Bi3SbO2Te4 (Cm) | MACE-MPA-0+D3(BJ) (machine-learned potential) | lowest zone-centre optic mode frequency (negative when imaginary): 33.00 cm⁻¹
TeO2 (tellurium dioxide) (Fdd2) | DFT-r2SCAN | lowest zone-centre optic mode frequency (negative when imaginary): 141.5 cm⁻¹ | direction-averaged optical dielectric constant: 4.397 | directionally averaged long-wavelength refractive index: 2.097; vs expt.: TeO2 (P41212): refractive index 2.26 (at 633 nm); TeO2 (alpha, tetragonal paratellurite, P41212): electronic permittivity 5.38 (single crystal, along c, 300 K, FT-IR reflectance)
ZnCoMn2 (P4mm) | DFT-r2SCAN (remark: doubtful: two programs disagree under PBEsol) | lowest zone-centre optic mode frequency (negative when imaginary): 166.1 cm⁻¹
GaInS3 (Cmc2_1), +1.5% biaxial strain in the (010) plane | PET-OMat-S+D3(BJ) (machine-learned potential) | lowest zone-centre optic mode frequency (negative when imaginary): 40.12 cm⁻¹
GeS2 (germanium disulfide) (I-42d) | MACE-MPA-0 (machine-learned potential) | lowest zone-centre optic mode frequency (negative when imaginary): 84.74 cm⁻¹
TiNbVBi (I4/mmm), -1% biaxial strain in the (100) plane | PET-OMAD-S (machine-learned potential) | lowest zone-centre optic mode frequency (negative when imaginary): 58.25 cm⁻¹
IrNaSe2 (R-3m) | DFT-PBEsol | lowest zone-centre optic mode frequency (negative when imaginary): 106.2 cm⁻¹
Al4In3P4As3 (R3m), at 1 GPa | DFT-HSE06 | lowest zone-centre optic mode frequency (negative when imaginary): 34.83 cm⁻¹
ZnIrY (Cmcm) | DFT-PBEsol | lowest zone-centre optic mode frequency (negative when imaginary): 87.45 cm⁻¹ | λ: 0.323 | mean free path of electrons at room temperature: 6.972 nm
WGe2 (I4/mmm), -2% biaxial strain in the (001) plane | DFT-r2SCAN | lowest zone-centre optic mode frequency (negative when imaginary): 185.5 cm⁻¹
In5P2Sb3 (I-4m2) | PET-MAD-S 1.6 (machine-learned potential) | lowest zone-centre optic mode frequency (negative when imaginary): 36.96 cm⁻¹ | Tr(κL)/3 at room temperature: 10.69 W/mK | 300 K lattice thermal conductivity (LTC) transverse to the c axis: 12.23 W/mK | isotropic average of the lattice thermal conductivity tensor at room temperature in the absence of isotopic disorder: 10.73 W/mK
AlGa3P3Sb (R3m) | DFT-PBEsol | lowest zone-centre optic mode frequency (negative when imaginary): 44.84 cm⁻¹
HfNbSi2O7 (C2) | DFT-r2SCAN | lowest zone-centre optic mode frequency (negative when imaginary): 131.0 cm⁻¹
Ni2NbPO7 (Cm) | DFT-r2SCAN (remark: not the ground state) | lowest zone-centre optic mode frequency (negative when imaginary): 93.10 cm⁻¹
Pb2SeTe (Pmm2), +2.4% uniaxial strain along [010], other dimensions held | GFN1-xTB (tight binding) | lowest zone-centre optic mode frequency (negative when imaginary): -79.51 cm⁻¹
Hg5Se4Te (R3m) | Stillinger-Weber (force field) | lowest zone-centre optic mode frequency (negative when imaginary): 24.30 cm⁻¹
CaLuSeS (R3m) | PET-MAD-S 1.6 (machine-learned potential) | lowest zone-centre optic mode frequency (negative when imaginary): 132.8 cm⁻¹
ZnMg3SeTe3 (Cm), +1.5% biaxial strain in the (100) plane | PET-OMAD-S (machine-learned potential) | lowest zone-centre optic mode frequency (negative when imaginary): 35.81 cm⁻¹
MgZrO3 (R3c) | DFT-PBEsol | lowest zone-centre optic mode frequency (negative when imaginary): 193.6 cm⁻¹ | Tr(κL)/3 at room temperature: 9.905 W/mK | 300 K lattice thermal conductivity (LTC) transverse to the c axis: 9.710 W/mK | lattice thermal conductivity κL along c at room temperature: 10.29 W/mK | isotropic average of the lattice thermal conductivity tensor at room temperature in the absence of isotopic disorder: 10.03 W/mK
3R-molybdenum diselenide, +1.5% uniaxial strain along [11-20], other dimensions held | GFN1-xTB (tight binding) | lowest zone-centre optic mode frequency (negative when imaginary): 128.4 cm⁻¹
Cs2RuO2Cl4 (I4/mmm) | r²SCAN+D3(BJ) | lowest zone-centre optic mode frequency (negative when imaginary): -118.1 cm⁻¹ | direction-averaged optical dielectric constant: 2.890 | directionally averaged long-wavelength refractive index: 1.700
ZnCa4 (I4/m) | DFT-r2SCAN | lowest zone-centre optic mode frequency (negative when imaginary): 82.45 cm⁻¹
Rb4SSe (P4/mmm), +0.5% biaxial strain in the (001) plane | WC | lowest zone-centre optic mode frequency (negative when imaginary): 46.74 cm⁻¹
Pt2AgGa2 (P-3m1), on the lattice of Pt2ZnGa2 | DFT-HSE06 | lowest zone-centre optic mode frequency (negative when imaginary): 84.99 cm⁻¹